Calculated properties

Calculations on monoclinic Zr4N5 in C2/m, no. 12 with HSEsol yield a D(E) averaged from about 0.2 eV below to about 0.2 eV above EF of 0.180 states/eV per atom.
With HSE06, we obtain for a (001)-oriented cubic MgGa12 surface in Im-3, no. 204 (film thickness 7.7 Å) (remark: doubtful) a D(E) averaged from about 0.2 eV below to about 0.2 eV above EF of 0.309 states/eV per atom.
With MACE-MPA-0 (machine-learned potential), we obtain for tetragonal In2ScAgPd2 in I4mm, no. 107 a VRH shear modulus G of 26.61 GPa, a Hill-averaged Young's modulus of 72.13 GPa, a highest Γ-point phonon frequency of the simulation cell of 213.7 cm^-1, an excess enthalpy over a mechanical mixture of P4/mmm In2ScPd3 and P4/mmm In2ScAg3 of 6.470 meV/atom, a Poisson's ratio (Hill) of 0.356 and a longitudinal acoustic velocity (polycrystalline average) of 3.677 km/s.
With r2SCAN, we obtain for Sc6PtS2 in P-62m a calculated band-gap energy of 0.00 eV.
Calculations on a neutral W vacancy (next to 7 Ta and 1 W) in Ta13W3 in Amm2 (32-atom cell) with r2SCAN+D3(BJ) yield a D(E) averaged from about 0.4 eV below to about 0.4 eV above EF of 1.063 states/eV per atom.
Calculations on a (010)-oriented monoclinic AgCuO2 surface in P2_1/c, no. 14 (film thickness 9.8 Å) with LDA (remark: doubtful: it includes the strain energy of another functional's geometry) yield a surface energy of 1.32 J m-2.
Calculations on Cs2Sr4BiSbO10 in C2/m with evGW0@r2SCAN yield a median of the energy distribution of optical transitions of 11.21 eV.
Calculations on Fe4Ni3Pt3Cu2 in I4/mmm with GAM yield a magnetization M of 1.21 Bohr magnetons per atom.
Calculations on a Pb-on-In substitution in tetragonal Ca5In in P4/mmm, no. 123 (1 of 4 replaced) with mBEEF yield a D(E) averaged from about 0.4 eV below to about 0.4 eV above EF of 0.778 states/eV per atom.
With optB86b-vdW, we obtain for the (001) surface of ZrNiSi in I4/mmm (19.4 Å film) a D(E) averaged from about 0.2 eV below to about 0.2 eV above EF of 0.678 states/eV per atom.
With PBEsol, we obtain for a (001)-oriented monoclinic Sc3Au2Ga4 surface in C2/m, no. 12 (film thickness 7.3 Å) a D(E) averaged from about 0.2 eV below to about 0.2 eV above EF of 0.583 states/eV per atom.
With HSE06, we obtain for orthorhombic YTiCu2Pd4 in Pmm2, no. 25 a cell volume per atom of 15.7 Å³/atom.
Calculations on a neutral O vacancy (site 8 of 8) in monoclinic BiTeO4 in Cc, no. 9 (relative to the pure elements, supercell of 24 atoms) with PBEsol yield an energy of formation of 1.79 eV.
Calculations on a (100)-oriented tetragonal SrMgZnGa2 surface in I-4m2, no. 119 (film thickness 8.7 Å) with r2SCAN+D3(BJ)-ATM yield a work function Φ of 3.56 eV.
With PBEsol, we obtain for Sc2PdCuAl4 in Amm2 a bulk elastic modulus of 109 GPa.
With vdW-DF2, we obtain for a Cr-on-Sn substitution in tetragonal strontium orthostannate in P4_2/ncm, no. 138 (1 of 4 replaced) a total spin moment ms of the cell of 2.001 Bohr magnetons and a highest spin magnetic moment among all atomic sites of 1.882 Bohr magnetons.
With HSE06, we obtain for MgCdZn4S2Se4 in P1 a bulk elastic modulus of 61 GPa.
Calculations on orthorhombic Nb2Pt3 in Fmmm, no. 69 with MS-B86bl yield a calculated band-gap energy of 0.00 eV.
Calculations on PtCu3 in Pm-3m with LDA yield a D(E) averaged from about 0.4 eV below to about 0.4 eV above EF of 0.456 states/eV per atom.
With PBEsol, we obtain for Sc3BC3 in P4/mmm a D(E) averaged from about 0.2 eV below to about 0.2 eV above EF of 0.307 states/eV per atom.
With sX-LDA, we obtain for a Ni-on-Al substitution in rhombohedral lanthanum aluminate (with 7.14% nickel) a calculated largest energy gap near the Fermi level of 4.182 eV, a calculated energy gap between occupied and unoccupied states of 0.768 eV, a total spin moment ms of the cell of 1 Bohr magnetons and a highest spin magnetic moment among all atomic sites of 1.536 Bohr magnetons. As measured, undoped LaAlO3 (R-3c) has a band gap of 5.6 eV (single crystal, optical measurement).
With HSE03, we obtain for a (100)-oriented orthorhombic RbBa2TaO5 surface in Immm, no. 71 (film thickness 8.1 Å) a calculated band-gap energy of 3.23 eV.
Calculations on monoclinic Ta4IrPdNi2Si8 in Cm, no. 8 with GAM (remark: doubtful: it includes the strain energy of another functional's geometry) yield an E_f of -0.57 eV per atom.
With LDA, we obtain for orthorhombic Mg2Pt3Al in Cmmm, no. 65 a D(E) averaged from about 0.4 eV below to about 0.4 eV above EF of 0.245 states/eV per atom.
With MACE-MPA-0 (machine-learned potential), we obtain for monoclinic ordered Hf0.5Zr1.5TaWSi2 in Pm, no. 6 an E_f of -0.69 eV per atom.
With rVV10, we obtain for a Ta-on-Nb substitution (site 2 of 2) in trigonal Nb2MoSe4Te2 in P3m1, no. 156 (with 25% tantalum) (remark: doubtful) a D(E) averaged from about 0.4 eV below to about 0.4 eV above EF of 0.633 states/eV per atom, a total spin moment ms of the cell of 1.424 Bohr magnetons and a highest spin magnetic moment among all atomic sites of 0.333 Bohr magnetons.
Calculations on the (11-20) surface of Ga3BN3P in P3m1 (7.9 Å film) with r2SCAN+rVV10 (remark: doubtful: it includes the strain energy of another functional's geometry) yield a surface energy of 1.73 J m-2.
With SG4, we obtain for a (001)-oriented monoclinic ordered CaIrGa0.5Al0.5 surface in C2/c, no. 15 (film thickness 6.2 Å) a calculated band-gap energy of 0.00 eV.
Calculations on a (100)-oriented orthorhombic yttrium orthoferrite surface in Pnma, no. 62 (film thickness 5.5 Å) with PBEsol yield a ⟨dNN⟩ of 1.923 Å, a geometric slab thickness excluding atomic radii of 4.567 Å and a minimum nearest-neighbour distance of 1.816 Å.
With EAM (force field), we obtain for orthorhombic Ta3W2Mo3 in Immm, no. 71 a bulk elastic modulus of 236 GPa.
With r2SCAN+D3(BJ)-ATM+SOC, we obtain for monoclinic Cu4Ag4Al in Cm, no. 8 a calculated band-gap energy of 0.00 eV.
With r2SCAN, we obtain for Pd7Ag in Fm-3m an a of 7.871 Å.